CaRh2Si2 (I4/mmm): theory against experiment

Lattice constant c
- measured: 9.984 Å (powder X-ray diffraction)
- calculated, DFT (r2SCAN): 10 Å
- calculated, DFT (PBEsol): 9.958 Å

Lattice constant a
- measured: 4.07 Å (powder X-ray diffraction)
- calculated, DFT (PBEsol): 4.052 Å
- calculated, DFT (r2SCAN): 4.073 Å